DFT results

Q: What does GGA-PBEsol give for YZrFe4 (F-43m)?
A: The mass per unit volume is 7.674 g/cm^3, the average nearest-neighbor distance is 2.628 Å, the unit-cell parameter a is 7.042 Å and the Zr-site bond length averaged over the 16 nearest neighbours is 2.951 Å.

Task: estimate the PBE+D3(BJ) result for GaSbCl (P-3m1).
Answer: mass per unit volume 5.121 g/cm^3, average nearest-neighbor distance 2.774 Å, unit-cell parameter a 4.110 Å, c-axis length 10.06 Å and Cl-site bond length averaged over the 3 nearest neighbours 2.895 Å

Task: estimate the GGA-PBE result for CoNi3Cu8 (Pm-3m, no. 221).
Answer: mass per unit volume 7.402 g/cm^3, average nearest-neighbor distance 2.381 Å, unit-cell parameter a 5.504 Å and Cu-site bond length averaged over the 4 nearest neighbours 2.383 Å

Task: estimate the GGA-PBEsol result for WRu (Fd-3m, no. 227).
Answer: mass per unit volume 16.22 g/cm^3, average nearest-neighbor distance 2.743 Å and unit-cell parameter a 7.757 Å

Task: estimate the GGA-PBEsol result for Ga3As2P (P3m1).
Answer: mass per unit volume 4.955 g/cm^3, average nearest-neighbor distance 2.400 Å, unit-cell parameter a 3.950 Å, c-axis length 9.673 Å and Ga-site bond length averaged over the 4 nearest neighbours 2.419 Å

Task: estimate the GGA-PBEsol result for NaAgSe (P4/nmm, no. 129).
Answer: mass per unit volume 5.490 g/cm^3, average nearest-neighbor distance 2.826 Å, unit-cell parameter a 4.199 Å, c-axis length 7.200 Å and Ag-site bond length averaged over the 4 nearest neighbours 2.755 Å

Task: estimate the GGA-PBE result for AgB4Ge (Pmmm, no. 47).
Answer: mass per unit volume 5.844 g/cm^3, average nearest-neighbor distance 2.042 Å, unit-cell parameter a 3.039 Å, lattice parameter b 3.903 Å, c-axis length 5.360 Å and Ag-site bond length averaged over the 12 nearest neighbours 2.631 Å

Q: What does LDA give for Ag3Cu3Pb2 (Pmm2, no. 25)?
A: The mass per unit volume is 11.47 g/cm^3, the average nearest-neighbor distance is 2.663 Å, the unit-cell parameter a is 4.383 Å, the lattice parameter b is 5.766 Å, the c-axis length is 5.318 Å and the Pb-site bond length averaged over the 12 nearest neighbours is 2.949 Å.

Task: estimate the GGA-PBE result for ScTaO4 (Pbcn).
Answer: mass per unit volume 6.797 g/cm^3, average nearest-neighbor distance 1.985 Å, unit-cell parameter a 4.565 Å, lattice parameter b 12.26 Å, c-axis length 5.062 Å and Sc-site bond length averaged over the 6 nearest neighbours 2.112 Å

Q: What does GGA-PBE give for HgSO4 (mercury(II) sulfate) (Pmn21, no. 31)?
A: The mass per unit volume is 5.996 g/cm^3, the average nearest-neighbor distance is 1.620 Å, the unit-cell parameter a is 6.632 Å, the lattice parameter b is 4.953 Å, the c-axis length is 5.002 Å and the Hg-site bond length averaged over the 6 nearest neighbours is 2.504 Å.
In experiments on it, the density is 6.47 g/cm³ (orthorhombic, 298 K) and a = 6.572, b = 4.778, c = 4.812 Å (diffraction, on the paper's own axes).

Q: What does PBE+D3(BJ) give for VReS4 (P-3m1, no. 164)?
A: The mass per unit volume is 6.173 g/cm^3, the average nearest-neighbor distance is 2.363 Å, the unit-cell parameter a is 3.133 Å, the c-axis length is 23.12 Å and the V-site bond length averaged over the 6 nearest neighbours is 2.335 Å.

Task: estimate the GGA-PBEsol result for MnO (manganous oxide) (P42/mmc, no. 131) (remark: not the ground state).
Answer: mass per unit volume 5.425 g/cm^3, average nearest-neighbor distance 1.933 Å, unit-cell parameter a 2.943 Å, c-axis length 5.014 Å and Mn-site bond length averaged over the 4 nearest neighbours 1.933 Å
Measurements on MnO (Fm-3m) find a density of 5.4 g/cm³ (298 K).